Calculated properties

Heusler Cu2ScAl / r²SCAN / lattice constant a 6.159 angstrom; vs experiment: a = 6.199 Å
B2 LuIr / GGA-PBEsol / lattice constant a 3.312 angstrom; vs experiment: a = 3.33 Å (CsCl type)
wurtzite Al0.75Sc0.25N with 33.3% Ga on the cation sublattice, zero external stress, random alloy modelled by one Al20Ga16Sc12N48 SQS / GGA-PBEsol / a 3.241 angstrom / lattice constant c 5.098 angstrom
polar orthorhombic (Pca21) Hf0.5Zr0.5O2 with Y on 6.25% of the cation sites and compensating vacancies on 1.56% of the O sites, (001) thin film under -1% biaxial strain, one quasirandom Hf15Zr15Y2O63 supercell / r²SCAN (remark: not checked against measurements) / a 5.225 angstrom / lattice constant b 5.016 angstrom / lattice constant c 5.139 angstrom
polar orthorhombic (Pca21) Hf0.5Zr0.5O2 with Ca on 3.12% of the cation sites and compensating vacancies on 1.56% of the O sites, zero external stress, random alloy modelled by one Zr16Hf15CaO63 SQS / r²SCAN+rVV10 (remark: not checked against measurements) / a 5.253 angstrom / lattice constant b 5.045 angstrom / lattice constant c 5.084 angstrom
wurtzite GaN co-doped with Sr (12.5% of cation sites) and Ge (12.5% of cation sites), zero external stress, random alloy modelled by one Ga36Sr6Ge6N48 SQS / r²SCAN (remark: not checked against measurements) / a 3.279 angstrom / lattice constant c 5.305 angstrom
polar orthorhombic (Pca21) ZrO2 with Al on 6.25% of the cation sites, Ge on 3.12% of the cation sites and compensating vacancies on 1.56% of the O sites, stress-free, one quasi-random Zr29Al2GeO63 cell / r²SCAN (remark: not checked against measurements; the polar phase is strongly distorted) / a 5.285 angstrom / lattice constant b 5.034 angstrom / lattice constant c 5.077 angstrom
rock salt AlN with B on 12.5% of the cation sites, stress-free, one quasi-random Al42B6N48 cell / r²SCAN+rVV10 (remark: not checked against measurements) / a 4.045 angstrom
YMgTl (space group P-62m, hexagonal) / r²SCAN / lattice constant a 7.543 angstrom / lattice parameter c 4.627 angstrom; vs experiment: a = 7.505, c = 4.598 Å (diffraction)
non-centrosymmetric orthorhombic ZrO2 (Pca2_1) with a cation-site La fraction of 12.5%, a compensating O-site vacancy fraction of 3.12% and the dopants filling neighbouring cation sheets one at a time perpendicular to the a direction, Zr28La4O62 supercell, zero stress / r²SCAN+rVV10 (remark: not checked against measurements; a more distorted form of the stress-free polar phase is lower) / a 5.302 angstrom / lattice constant b 5.148 angstrom / lattice constant c 5.149 angstrom
calcium-substituted zincblende GaN with a cation-site dopant fraction of 6.25% balanced by vacancies at 2.08% of the nitrogen positions, zero external stress, random alloy modelled by one Ga45Ca3N47 SQS / r²SCAN+rVV10 (remark: not checked against measurements) / a 4.532 angstrom
polar orthorhombic (Pca21) Hf0.5Zr0.5O2 with La on 12.5% of the cation sites and W on 6.25% of the cation sites, zero external stress, random alloy modelled by one Hf13Zr13La4W2O64 SQS / HSE (remark: not checked against measurements) / a 5.376 angstrom / lattice constant b 5.118 angstrom / lattice constant c 5.159 angstrom